When the (010) face of CdMgSe$_4$Zn$_2$ (Cm) (film 4.1 angstroms in thickness) is calculated with hybrid DFT (HSE06), the computed band-gap energy is 3.35 eV.

When a Cl dopant on a S site (site 7 of 7) in S$_7$TeW$_4$ (Pm) (1 of 28 replaced) is calculated with PET-OMAD-S+D3(BJ) (machine-learned potential), the substitutional energy is 0.85 eV.

When Ca$_4$SeTe$_3$ (Cmmm) is calculated with r²SCANh, the computed largest energy gap near the Fermi level is 2.452 eV and the computed gap between the highest occupied and lowest unoccupied levels is 2.452 eV.

When a slab model of the (001) surface of Fe$_4$Zn$_3$ (film thickness ~10 Å, {100}-oriented with respect to the parent cubic axes, Ag in place of the outermost Zn) is calculated with SCAN+rVV10, the DOS within ~0.2 eV of E$_F$ is 0.640 states/eV per atom, the spin polarization near the Fermi level is -53.58 % and the maximum spin magnetic moment on a single atom is 2.818 Bohr magnetons.

We ran vdW-DF-cx on the (0001) surface of NiGeO3 (R-3) (4.5 Å film) and found that its maximum spin magnetic moment on a single atom is 1.546 Bohr magnetons.

When a neutral Mn vacancy defect in MgMnRh$_2$ (P4/mmm) (32-atom supercell) is calculated with DFT (PBEsol), the mean outward NN displacement Δr around the defect is 0.002 Å and the maximum host-atom displacement is 0.034 Å.

We ran optB86b-vdW on a Bi dopant on a Ru site in BRu (P$\bar{6}$m2) (1 of 18 replaced) and found that its DOS within ~0.4 eV of E$_F$ is 0.345 states/eV per atom.

We ran r²SCAN-L on Ga$_4$Zr$_5$ (P6$_3$/mcm) and found that its DOS within ~0.4 eV of E$_F$ is 0.903 states/eV per atom.

We ran DFT (PBEsol) on the (001) surface of RbHgSbSe3 (P21/c) (12.6 Å film) and found that its E$_{vac}$ − E$_{VBM}$ is 4.20 eV.

As measured, Co2Al5 (P63/mmc) has a formation enthalpy of -70 kcal/mol (hexagonal). We ran hybrid DFT (HSE06) on Co2Al5 (P63/mmc) and found that its E$_f$ is -0.35 eV per atom.

When Al$_4$Ca$_2$InPt$_3$ (P$\bar{4}$m2) is calculated with r²SCAN+SOC, the DOS within ~0.4 eV of E$_F$ is 0.433 states/eV per atom.

We ran HSE12+SOC on the (110) face of Al$_2$AsBi (I$\bar{4}$2d) (film 8.5 angstroms in thickness) and found that its computed band-gap energy is 1.26 eV.

When Ga$_6$LaY$_2$ (R$\bar{3}$m) is calculated with DFT (PBEsol), the E$_f$ is -0.71 eV per atom.

We ran hybrid DFT (HSE06) on the (110) face of CuHfMgZn (F$\bar{4}$3m) (film 4.5 angstroms in thickness) (remark: doubtful: it includes the strain energy of another functional's geometry) and found that its surface formation energy is 1.30 J/m^2.

We ran r²SCAN+SOC on AgMg$_6$Pt$_2$ (P$\bar{3}$m1) (remark: doubtful: it includes the strain energy of another functional's geometry) and found that its E$_f$ is -0.48 eV per atom.

When the (11$\bar{2}$0) face of AsI$_6$MnTl (P312) (film 11.0 angstroms in thickness) is calculated with DFT (r2SCAN) (remark: doubtful: it includes the strain energy of another functional's geometry), the surface formation energy is 0.12 J/m^2.

We ran DFT (PBEsol) on W4Ta3Mo9 (Pm-3m) and found that its DOS within ~0.4 eV of E$_F$ is 0.449 states/eV per atom and its mixing energy relative to WMo$_3$ and WTa$_3$ in the Fm$\bar{3}$m structure is -95.80 meV atom⁻¹.

We ran DFT (PBEsol) on a (10-10) film of Hf6ZnSn2 (about 13 Å thick (on the ordered crystal's own axes), with Sb for the outermost Sn) and found that its mean nearest-neighbour (NN) spacing is 2.801 Å, its distance between the outermost atomic planes is 11.25 Å and its nearest-neighbour separation between a substitutional atom and the host film is 2.914 Å.

We ran hybrid DFT (HSE06) on a B dopant on a C site (site 3 of 5) in C$_5$Si$_2$Ti$_2$W (R3m) (1 of 20 replaced) and found that its DOS within ~0.4 eV of E$_F$ is 0.118 states/eV per atom.

We ran hybrid DFT (HSE06) on Ge$_3$SiTa$_2$ (Amm2) and found that its DOS within ~0.4 eV of E$_F$ is 0.236 states/eV per atom, its maximum phonon frequency at Γ (simulation cell) is 302.2 cm-1 and its mixing energy relative to TaGe$_2$ and TaSi$_2$ in the I4/mmm structure is 13.93 meV atom⁻¹.

Experimentally, undoped FK (Fm-3m) has a band gap of 10.9 eV. When a Cl dopant on a F site in CsCl-type FK (1 of 16 replaced) is calculated with DD-r²SCANH, the computed largest energy gap near the Fermi level is 10.88 eV and the computed gap between the highest occupied and lowest unoccupied levels is 10.88 eV.

We ran DFT (r2SCAN) on a neutral Ti antisite on the Al site in AlCNTi$_3$ MAX phase (P$\bar{3}$m1) (48-site supercell, all Δμ = 0 relative to the elemental phases) and found that its defect formation enthalpy ΔH$_f$ is 0.97 eV.

We ran rev-vdW-DF2 on the (100) face of CuGaNSr (P4/nmm) (film 15.0 angstroms in thickness) and found that its DOS within ~0.2 eV of E$_F$ is 0.328 states/eV per atom.

When a neutral Mo vacancy defect in MoN$_4$Nb$_3$ (P$\bar{6}$m2) (32-site supercell, all Δμ = 0 relative to the elemental phases) is calculated with TM (remark: doubtful: it includes the strain energy of another functional's geometry), the defect formation enthalpy ΔH$_f$ is -0.04 eV.